Relaxed structures from a DFT study of 2H-MoS2 (P63/mmc) with P on 1.56% of the S sites (5.8×10²⁰ cm⁻³); bulk layered crystal, periodic array of neutral dopants, at the undoped r2SCAN+rVV10 lattice

They can include metastable forms, forms that only their symmetry keeps from distorting, and reference structures, such as a clean host or a free molecule. Many lattices were held, and may come from another functional.

A doped cell (32 Mo, 1 P and 63 S atoms), relaxed in r2SCAN+rVV10 on the undoped crystal's lattice:
96
Lattice="0 0 -12.4361 6.3464 -10.9923 0 -6.3464 -10.9923 0" pbc="T T T"
S 0 -18.321 -10.88
S -1.586 -15.574 -10.88
S 1.586 -15.574 -10.88
S -3.174 -12.824 -10.88
S 0 -12.824 -10.88
S 3.174 -12.824 -10.88
S -4.76 -10.076 -10.88
S -1.588 -10.076 -10.88
S 1.588 -10.076 -10.88
S 4.76 -10.076 -10.88
S -3.174 -7.329 -10.879
S 0 -7.329 -10.88
S 3.174 -7.329 -10.879
S -1.587 -4.58 -10.88
S 1.587 -4.58 -10.88
S 0 -1.831 -10.879
Mo 0 -20.153 -9.321
Mo -1.585 -17.406 -9.321
Mo 1.585 -17.406 -9.321
Mo -3.173 -14.656 -9.322
Mo 0 -14.657 -9.322
Mo 3.173 -14.656 -9.322
Mo -4.76 -11.907 -9.321
Mo -1.587 -11.908 -9.322
Mo 1.587 -11.908 -9.322
Mo 4.76 -11.907 -9.321
Mo -3.175 -9.161 -9.321
Mo 0 -9.161 -9.322
Mo 3.175 -9.161 -9.321
Mo -1.587 -6.413 -9.322
Mo 1.587 -6.413 -9.322
Mo 0 -3.663 -9.322
S 0 -18.324 -7.761
S -1.586 -15.572 -7.765
S 1.586 -15.572 -7.765
S -3.173 -12.824 -7.765
S 0 -12.824 -7.765
S 3.173 -12.824 -7.765
S -4.763 -10.075 -7.761
S -1.587 -10.077 -7.765
S 1.587 -10.077 -7.765
S 4.763 -10.075 -7.761
S -3.173 -7.328 -7.764
S 0 -7.329 -7.765
S 3.173 -7.328 -7.764
S -1.587 -4.58 -7.765
S 1.587 -4.58 -7.765
S 0 -1.832 -7.764
P 0 -20.153 -4.713
S -1.585 -17.41 -4.671
S 1.585 -17.41 -4.671
S -3.173 -14.657 -4.671
S 0 -14.659 -4.667
S 3.173 -14.657 -4.671
S -4.763 -11.904 -4.671
S -1.589 -11.907 -4.667
S 1.589 -11.907 -4.667
S 4.763 -11.904 -4.671
S -3.179 -9.159 -4.671
S 0 -9.16 -4.671
S 3.179 -9.159 -4.671
S -1.584 -6.411 -4.676
S 1.584 -6.411 -4.676
S 0 -3.667 -4.676
Mo 0 -18.325 -3.112
Mo -1.589 -15.574 -3.114
Mo 1.589 -15.574 -3.114
Mo -3.176 -12.826 -3.114
Mo 0 -12.824 -3.114
Mo 3.176 -12.826 -3.114
Mo -4.764 -10.074 -3.112
Mo -1.587 -10.073 -3.114
Mo 1.587 -10.073 -3.114
Mo 4.764 -10.074 -3.112
Mo -3.166 -7.324 -3.12
Mo 0 -7.326 -3.119
Mo 3.166 -7.324 -3.12
Mo -1.584 -4.581 -3.119
Mo 1.584 -4.581 -3.119
Mo 0 -1.84 -3.12
S 0 -20.153 -1.557
S -1.598 -17.406 -1.56
S 1.598 -17.406 -1.56
S -3.177 -14.659 -1.56
S 0 -14.659 -1.559
S 3.177 -14.659 -1.56
S -4.767 -11.918 -1.56
S -1.588 -11.907 -1.559
S 1.588 -11.907 -1.559
S 4.767 -11.918 -1.56
S 0 -9.156 -1.56
S -3.169 -9.15 -1.56
S 3.169 -9.15 -1.56
S -1.584 -6.411 -1.561
S 1.584 -6.411 -1.561
S 0 -3.667 -1.561
